DFT results

PBE run on PbRuO3 (Pm-3m) finished: net spin moment = 0.30 Bohr magnetons per atom
PBEsol run on cubic Mn₂RhCo (Fm-3m) finished: net spin moment = 2.01 Bohr magnetons per atom
SCAN run on cubic Ni₃Pd (Fm-3m) finished: net spin moment = 0.61 Bohr magnetons per atom; vs lab value: Ni0.75Pd0.25 (alloy, Fm-3m): saturation moment per atom 0.59 μB
PBEsol run on MnNiP (P-62m) finished: net spin moment = 0.77 Bohr magnetons per atom
PBE run on FeBrCl, two-dimensional (2D) nanosheet, on the lattice of CuBrCl finished: net spin moment = 1.33 Bohr magnetons per atom
HSE06 run on rhombohedral MnSnCl₆ (R3), +3% biaxial strain in the (0001) plane, other dimensions held finished: net spin moment = 0.62 Bohr magnetons per atom
PBE run on monoclinic Sr₂MnTeO₆ (C2/m) finished: net spin moment = 0.50 Bohr magnetons per atom
PBEsol run on C15 ScFe₂ finished: net spin moment = 0.84 Bohr magnetons per atom; vs lab value: ScFe2 (P63/mmc): net moment 0.773 μB/atom (at 4 K, from magnetisation isotherms, on a powder)